DFT results

* wurtzite CdSe [P63mc], -0.8% biaxial strain in the (0001) plane: GGA-PBEsol (remark: without LO-TO splitting) highest-frequency Γ mode without LO–TO splitting 186 cm-1
* elpasolite Cs2LiYCl6 [Fm-3m], -0.8% uniaxial strain along [001]: LDA strain energy 0.240 meV atom⁻¹, tension-positive uniaxial stress -0.338 GPa
* cubic perovskite BaO3Zr, +1.6% uniaxial deformation along [111], cell otherwise fixed: r²SCAN calculated Eg (direct) 3.955 eV; vs expt.: unstrained BaO3Zr (cubic perovskite, Pm-3m): smallest direct gap = 4.86 eV (UV-visible transmittance)
* Zn2PBr [R3m], +2% biaxial strain in the (0001) plane, other dimensions held: PET-MAD-S 1.6+D3(BJ) (machine-learned potential) strain energy 7.836 meV atom⁻¹, mean in-plane stress σ∥ (positive = tensile) 2.620 GPa
* Bi4SSe3I4 [Pm]: PBE0 calculated band gap Eg 2.75 eV
* rhombohedral CoMnO6Sn2 [R3], biaxially strained by +1.5% in the (0001) plane: rigid-ion Morse (force field) (remark: not the ground state) atomic volume 11.7 Å^3/atom
* NiAs-type MoN [P6_3/mmc]: optB86b-vdW mean Fermi speed 7.018 10⁵ m/s
* CdAl2Se2Te2 [Ama2], C2 order with 50% unlike pairs: PW91 (remark: doubtful: it includes the strain energy of another functional's geometry) total energy with respect to the C2 configuration with 67% unlike-atom pairs 45.65 meV atom⁻¹
* monoclinic RuS2SeTi2 [C2]: GGA-PBE atomic volume 15.7 Å^3/atom
* hexagonal ReS2Se2W [P-6m2]: LDA density of states N(E) averaged over approximately EF ± 0.2 eV 0.378 states/eV per atom
* Ni4GeSi3 [R3], -1.2% biaxial strain in the (0001) plane: GGA-PBE atomic volume 11.8 Å^3/atom
* monoclinic Al2GaO6Sc [Cm]: MACE-MPA-0 (machine-learned potential) minimum optical phonon frequency ω_min at the Γ point (imaginary modes negative) 125.5 cm-1